Calculated properties

| Formula | Symmetry | Case | Theory | Remark | Result | observed |
|---|---|---|---|---|---|---|
| ordered Cd0.2Hg0.4Zn0.4Te (100) surface | C2 | 15.0 Å film | r2SCAN meta-GGA | - | computed band gap 1.25 eV | - |
| PtAs | P63/mmc | (10-10) surface, 10.1 Å film | PET-MAD-S 1.6 (machine-learned potential) | - | surface energy 0.67 J/m2 | - |
| ordered ZnS0.25Se0.5Te0.25 | Amm2 | - | PET-OMAD-S (machine-learned potential) | - | elastic Debye temperature 262.8 K | - |
| V-Pd-In compound VPd6In | P4/mmm | Mo_V, 1 in 4 | r2SCAN meta-GGA | - | lattice constant a 3.941 Å; lattice constant c 7.912 Å; mean distance from the doped site to its 12 nearest neighbours 2.736 Å; change in volume per atom 0.486 % | - |
| tantalum niobium molybdenum phosphide (TaNbMoP3) | Amm2 | neutral Mo_Ta, 30-atom cell | r2SCAN meta-GGA | - | mean outward shift of the defect site's first shell of neighbours -0.028 Å; largest shift of a host atom 0.029 Å | - |
| Ge4Si7C | R3 | neutral V_Si (site 3 of 5), 24-atom cell | rev-vdW-DF2 | doubtful: the moment doesn't fit the electron count, so bands are partly filled on this k-mesh | net spin moment of the cell 0.520 μB; largest spin moment on one atom 0.099 μB | - |
| ordered Sr0.5Ca0.5S0.5Se0.5 | R3m | - | B3PW91 | - | computed widest gap near the Fermi level 3.521 eV; computed gap between filled and empty levels 3.521 eV | - |
| rhodium platinum silicide (RhPtSi) | F-43m | - | MS-PBEl | - | density of states within about 0.4 eV of the Fermi level 0.308 states/eV per atom | - |
| mercury telluride (HgTe) | P3221 | Ca_Hg, 16.7% Ca | r2SCAN meta-GGA | - | computed widest gap near the Fermi level 1.089 eV; computed gap between filled and empty levels 1.089 eV | undoped HgTe (F-43m): band gap 0.0 eV (300 K) |
| NiTeS | P3m1 | ultrathin sheet, 1 layer | r²SCAN+D3(BJ) | doubtful | work function 4.46 eV | - |
| Ni-Cu-Al compound NiCuAl2 | R3m | (11-20) surface plane, 8.2 Å film | DFT-LDA | - | work function 4.27 eV | - |
| CuAlSe2 | P42/m | neutral Al-on-Se antisite, 32-atom cell | DFT-LDA | - | net spin moment of the cell 0.984 μB; largest spin moment on one atom 0.229 μB | - |
| Cd3Zn2S5 | Imm2 | (100) surface, 7.9 Å film | r²SCAN+D3(BJ) | - | electron affinity 3.89 eV | - |
| strontium tantalum oxide (SrTa2O6) | P-31m | - | B1WC | - | volume 14.2 Å³/atom | SrTa2O6 (Pnma): volume 13.12 Å³/atom (diffraction) |
| Mn6ZnGeN2 | P4/mmm | Co_Zn, 1 in 4 | DFT (PBEsol) | - | substitution energy 0.95 eV | - |
| Pt-Cu-Ag-Bi compound Pt4CuAg3Bi8 | P-3m1 | - | SOGGA | - | formation energy -0.13 eV/atom | - |
| Ga2AlB5N8 | Pm | neutral Li_i, 32-atom cell, from the pure elements | r²SCAN+D3(BJ)-ATM | doubtful: it includes the strain energy of another functional's geometry | formation energy 3.10 eV | - |
| ordered Mg0.4Cd0.2Zn0.4Se (100) surface | I-4m2 | 4.1 Å film | PBEsol+D3 | doubtful: it includes the strain energy of another functional's geometry | surface energy 0.58 J/m2 | - |
| Pd-Au-In compound Pd4AuIn | C2/m | (100) surface plane, 8.4 Å film | DFT-LDA | doubtful: it includes the strain energy of another functional's geometry | surface energy 1.96 J/m2 | - |
| barium selenide (Ba2Se3) | I41md | - | HSE06 hybrid DFT | - | computed band gap 1.64 eV | - |
| barium rhodium phosphide (BaRh2P2) | I4/mmm | neutral Rh_P, 25-atom cell | DFT (PBEsol) | - | density of states within about 0.4 eV of the Fermi level 0.414 states/eV per atom | - |
| β-SeO2 | - | Cd_Se (site 1 of 2), 1 in 16 | HSE06+D3(BJ) | - | computed widest gap near the Fermi level 4.096 eV; computed gap between filled and empty levels 4.096 eV | - |
| Na2TiNi2S4 | C2/m | - | PBEsol+DMFT | - | computed band gap 0.00 eV | - |
| Y3CuGeS7 | P63 | Se substituting for S (site 2 of 3), 1 in 28 | r2SCAN meta-GGA | - | substitution energy 0.44 eV | - |
| KNi2TeSe | Cmcm | - | r2SCAN meta-GGA | - | volume 22.0 Å³/atom | - |
| BaGeAs | - | (11-20)-oriented film, about 9 Å thick, with Al for the outermost As | HSE06 hybrid DFT | - | work function 3.35 eV | - |
| CaHfO3 | R-3 | (10-11) surface, 9.1 Å film | r2SCAN meta-GGA | - | ionization energy 5.35 eV | - |
| epsilon-InSe | P-6m2 | ultrathin sheet, 3 layers | rev-vdW-DF2 | - | ionization energy 5.68 eV | - |
| Pb2Sn2S3Se | P4mm | - | DFT (PBEsol) | without LO-TO splitting | highest zone-center phonon frequency 202 cm-1 | - |
| NbPdSi | Pnma | - | optB86b-vdW | doubtful: it includes the strain energy of another functional's geometry | formation energy -0.68 eV/atom | - |
| Pt2ZnSi2 | C2/m | Ge substituting for Si, 12.5% Ge | SOGGA11 | - | density of states within about 0.4 eV of the Fermi level 0.278 states/eV per atom | - |
| barium strontium iron oxide (BaSr2Fe2O6) | I4/mmm | (101) surface plane, 3.8 Å film | r2SCAN meta-GGA | not the ground state | ionization energy 4.37 eV | - |